Calculated properties

## Cr6WSi [Pm-3, cubic]
HSE06 results
average volume per atom: 12 A^3/atom

## CuNbO3 [P21/c]
MACE-MPA-0+D3(BJ) (machine-learned potential) results
average volume per atom: 11 A^3/atom
lab value: CuNbO3 (C2/m): volume 13.54 Å³/atom (diffraction)

## 1T-niobium(IV) selenide, [1-100] axis strained uniaxially by -1.2%
PBEsol+DMFT results
maximum PM-phase persistent d-shell moment: 0.161 μ_B
largest instantaneous d-shell magnetic moment: 1.707 μ_B
m*/m_band: 1.121

## PuNTe [P4/nmm, tetragonal], (001) biaxial strain, ε = +2%
HSE12 results
calculated VBM–CBM gap: 0.0 eV

## URuB4 [Cmmm, orthorhombic], +3% [001] uniaxial strain, lateral dimensions fixed
MS-B86bl results
electronic DOS in a window of about ±0.4 eV centered on the Fermi energy: 0.968 states/eV per atom
strain energy per atom: 11.91 meV per atom
stress along the uniaxial loading direction (positive for tension): 12.45 GPa

## Cu3AsCl3 [Pm, monoclinic]
HSE06 results
average volume per atom: 22 A^3/atom

## Co4Al3Si [P4/mmm], at 10 GPa
LDA results
electronic DOS in a window of about ±0.2 eV centered on the Fermi energy: 0.699 states/eV per atom
max. atomic spin moment m_s: 0.000 μ_B
spin polarisation in the vicinity of the Fermi level: 8.48 %

## SrPdFeAs2 [F222], +2.4% uniaxial strain along [001]
PBEsol results
unit-cell parameter a: 5.816 Å
length of lattice vector b: 5.827 Å
c: 11.45 Å
density: 6.841 g/cm³
average nearest-neighbor distance ⟨d_NN⟩: 2.614 Å
shortest bond length from Sr to its first coordination sphere: 3.292 Å